Computed values

| Compound | Space group | Case | Method | Remark | Net magnetic moment [μB per atom] | expt. |
|---|---|---|---|---|---|---|
| Fe3CoPtNi | Amm2 | (010) surface, 7.4 Å film | PBEsol | - | 1.9 | - |
| PdCo | R-3m | - | PBE | - | 1.1 | PdCo (alloy, Fm-3m): saturation moment per atom = 1.165 μB (magnetic induction) |
| Cu2TiMg(110) surface | P4/mmm | 4.4 Å thick | PBE | doubtful | 0.0 | - |
| FeOCl | Pmmn | - | LDA+U | not the ground state | 1.7 | - |
| MgMnGe | - | (001) film, about 13 Å thick, with Cd for the outermost Mg | r²SCAN | - | 0.9 | - |
| Fe2MoB4(001) surface | Immm | 18.7 Å thick | PBEsol | - | 0.3 | - |
| MnNiCl2I2 | Cm | - | rev-vdW-DF2 | - | 1.2 | - |
| D022 Pt3V(100) surface | - | 3.8 Å thick | PBE | - | 0.2 | - |
| K2NiF4-type VSr2O4(001) surface | - | 12.6 Å thick | r²SCAN | - | 0.1 | - |
| Sr2SbVO6 | Fm-3m | - | r²SCAN | - | 0.2 | - |
| Mn2CrO6 | - | 2D sheet | HSE06 | - | 0.9 | - |
| Heusler MnNi2Ge | Fm-3m | - | PBEsol | - | 1.0 | - |
| Co2NiCu2 | Immm | (001) surface, 12.4 Å film | LDA | - | 0.7 | - |
| Fe | - | thin (001)-oriented layer, around 7 angstroms thick, outermost iron swapped out for cobalt | PBEsol | - | 2.3 | - |
| Fe2Cr3(100) surface | C2/m | 17.1 Å thick | LDA | doubtful | 0.5 | - |
| FeCo | - | thin (110)-oriented layer, with a thickness of about 12 Å | PBEsol | - | 2.3 | - |